Calculations on bismuth phosphide [P63mc, #186] with PBE yield a volume of 33 Å^3/atom.
When AlAs (F-43m) is measured, the volume is 22.67 Å³/atom (diffraction). With GFN1-xTB (tight binding), we obtain for WZ aluminum arsenide a volume of 22 Å^3/atom.
With PBE, we obtain for Pb2HfSnO6 [Pmm2] a volume of 14 Å^3/atom.
Calculations on Ta3Fe2NiC [Fd-3m, #227] with PBE yield a volume of 13 Å^3/atom.
Calculations on Ni2Ag3 [P-3m1] with PET-OMat-S (machine-learned potential) yield a volume of 16 Å^3/atom.
Calculations on SrPbZr2O6 [I-42m, #121] (+1% strain applied along the [100] axis) with SevenNet-0 (machine-learned potential) yield a volume of 15 Å^3/atom.
With PBE, we obtain for Na3LiZn2S4 [Imm2, #44] a volume of 21 Å^3/atom.
With GFN1-xTB (tight binding), we obtain for Ge4Si [C2/m] (+0.8% biaxial strain in the (100) plane) a volume of 24 Å^3/atom.